DFT results

formula  space group  case  theory  mean atomic volume [Å^3/atom]  experiment
GeBi2Te4  R-3m, rhombohedral  -  rVV10  33.9  volume 29.61 Å³/atom (diffraction)
MoFe3Si2  P4/mmm  +1.6% uniaxial strain along [001]  r2SCAN  11.1  -
NbF4  I4/mmm  -  HSE06+D3(BJ)  13.4  -
ZrMg2N2  P-3m1, trigonal  -3% [0001] uniaxial strain  r2SCAN  13.3  -
Ag3Zn  Pm-3m, cubic  -  rSCAN  16.5  -
PdCa3Ba  I4mm, tetragonal  -  PBEsol  37.8  -
PtZrHf2S8  C2/m, monoclinic  -  r2SCAN  22.3  -
WVSb4  Cm, monoclinic  -  PBEsol  20.6  -
Y3MgC  Pm-3m, cubic  -  HSE06  24.9  -
SnNiAuIn  P3m1, trigonal  (11-20) biaxial strain, ε = +1.5%  PET-OMat-S (machine-learned potential)  20.4  -
Ti2Nb2CN2  Imm2, orthorhombic  -  r²SCAN+SOC  11.6  -
hexagonal cobalt monosulfide  -  -  r2SCAN  12.3  volume 12.66 Å³/atom (diffraction)